formula, space group, case, method, atomic volume [Å3/atom], expt.
Fe8Pt6CoPd, P-1, -, PBEsol, 13.1, -
TaW6Cu, P4/mmm, -, r2SCAN+rVV10, 15.6, -
Rb2CoF4, I4/mmm, spins alternating (001) planes, PBEsol, 16.4, -
Ge3C, Imm2, -, vdW-DF-cx, 17.6, -
HfTi5C4, P3m1, at 16 GPa, r2SCAN, 11.7, -
InGaPSb, P3m1, -, WC, 27.0, -
WVS2Te2, P-6m2, no spin, rev-vdW-DF2, 20.5, -
Pt8SeS7, P1, +1.6% uniaxial strain along [010], HSE06, 17.4, -
CdGaPTe, R3m, -, PBEsol, 26.3, -
PdSe, Fm-3m, -, vdW-DF3-opt2, 18.2, "PdSe (P42/mbc): volume 19.50 Å³/atom (153 K, diffraction)"
SrVAlS4, P4/nbm, -, PET-OMat-S (machine-learned potential), 24.5, -
Ti4FeAl5, P4/mmm, -, OFR2, 15.0, -